How well do first-principles methods describe Ti5Si3 (P63/mcm)?

Debye temperature. Measurements give 506 K. Calculations give 641 K with r2SCAN, from the elastic constants and 642 K with r²SCAN.

Thermal expansion at 300 K. In the lab it is 11 10⁻⁶/K (D8_8, Mn5Si3 type), 10.8 10⁻⁶/K (approximate) and 10.5 10⁻⁶/K (298 to 1273 K). Calculations give 7.7 10⁻⁶/K with r²SCAN and 8 10⁻⁶/K with a learned potential, quasi-harmonic to first order, on a structure that the potential relaxed and DFT didn't.

C66. Measurements give 89.3 GPa (single crystal, rectangular parallelepiped resonance). Calculations give 89.5 GPa with GGA-PBEsol, 85.3 GPa with optB86b-vdW, 96.5 GPa with r2SCAN+D3, 95.1 GPa with PBE0, 84.8 GPa with GGA-PBE, 91.5 GPa with DFT-LDA, 97.1 GPa with r2SCANh, 83.2 GPa with B3LYP, 91.5 GPa with AM05, 83.7 GPa with rVV10, 72.7 GPa with BLYP, 99 GPa with HSE, 82.9 GPa with revPBE and 91.8 GPa with r²SCAN.

Volume. In the lab it is 15.57 Å³/atom (diffraction). Calculations give 15.74 Å³/atom with revPBE, 15.29 Å³/atom with rev-vdW-DF2, 15.39 Å³/atom with PET-MAD (a learned potential that was trained on r2SCAN), at its own relaxed structure and not DFT's, 15.49 Å³/atom with GGA-PBE, 15.33 Å³/atom with r²SCAN, 15.15 Å³/atom with HSE, 15.48 Å³/atom with PET-OMat-S (machine-learned potential), 15.3 Å³/atom with SCAN, 15.14 Å³/atom with OFR2, 14.37 Å³/atom with HSE06+D3, 15.23 Å³/atom with vdW-DF3-opt2, 15.54 Å³/atom with rVV10, 15.11 Å³/atom with PBE0 and 14.65 Å³/atom with DFT-LDA.

C11. Experiment gives 285 GPa (hexagonal Ti5Si3, 298 K). Calculations give 306 GPa with r2SCAN+D4, 306 GPa with r2SCAN+rVV10, 319 GPa with PBE0, 274 GPa with optB88-vdW, 310 GPa with DFT-LDA, 320 GPa with HSE, 293 GPa with vdW-DF-cx, 285 GPa with rev-vdW-DF2, 325 GPa with revPBE+D3, 298 GPa with GGA-PBEsol, 301 GPa with r²SCAN, 280 GPa with GGA-PBE, 272 GPa with revPBE and 268 GPa with RPBE.

Density. Experiment gives 4.32 g/cm³ (pycnometry). Calculations give 4.41 g/cm³ with r2SCAN+rVV10, 4.571 g/cm³ with DFT-LDA, 4.469 g/cm³ with GGA-PBEsol, 4.34 g/cm³ with GGA-PBE and 4.38 g/cm³ with r²SCAN.

Shear modulus. Measurements give 96 GPa (single crystal, Hill average of elastic constants measured by resonance). Calculations give 100 GPa with GGA-PBEsol, 100 GPa with OFR2, 107 GPa with r2SCAN+D3, 79.7 GPa with BLYP, 91.7 GPa with revPBE, 79.7 GPa with vdW-DF2, 102 GPa with AM05, 111 GPa with PBE0, 94 GPa with GGA-PBE, 103 GPa with r²SCAN, 111 GPa with HSE, 89.5 GPa with optB88-vdW, 102 GPa with DFT-LDA and 104 GPa with MS2.

Young's modulus. Measurements give 235 GPa (polycrystal, nanoindentation at 50 mN) and 225 GPa (Mn5Si3 type). Calculations give 224 GPa with revPBE, 250 GPa with r²SCAN, 266 GPa with r2SCANh, 245 GPa with SCAN, 230 GPa with GGA-PBE, 232 GPa with rev-vdW-DF2, 252 GPa with DFT-LDA, 269 GPa with HSE, 228 GPa with rVV10, 235 GPa with B3LYP, 270 GPa with PBE0, 258 GPa with LAK, 197 GPa with vdW-DF2 and 245 GPa with GGA-PBEsol.

Lattice constant a. Measurements give 7.448 Å (hexagonal), 7.44 Å (hexagonal) and 7.49 Å (D8_8). Calculations give 7.397 Å with r2SCAN0, 7.465 Å with GGA-PBE, 7.416 Å with OFR2, 7.563 Å with vdW-DF2, 7.418 Å with revTPSS, 7.47 Å with B3LYP, 7.346 Å with DFT-LDA, 7.413 Å with HSE, 7.43 Å with r2SCAN+D4, 7.4 Å with AM05, 7.447 Å with r²SCAN, 7.404 Å with GGA-PBEsol, 7.403 Å with r2SCAN+D3 and 7.459 Å with BEEF-vdW.

Lattice constant c. Measurements give 5.114 Å (hexagonal), 5.15 Å (hexagonal, reaction product grain in brazed joint, slight oxygen content, electron diffraction) and 5.162 Å (D8_8). Calculations give 5.149 Å with LAK, 5.134 Å with rVV10, 5.113 Å with r²SCAN, 5.09 Å with PBE0, 5.017 Å with DFT-LDA, 5.099 Å with rev-vdW-DF2, 5.07 Å with GGA-PBEsol, 5.077 Å with revTPSS, 5.041 Å with PBE+D3, 5.093 Å with HSE, 5.096 Å with r2SCAN+rVV10, 5.13 Å with GGA-PBE, 5.053 Å with HSEsol and 4.991 Å with revPBE+D3.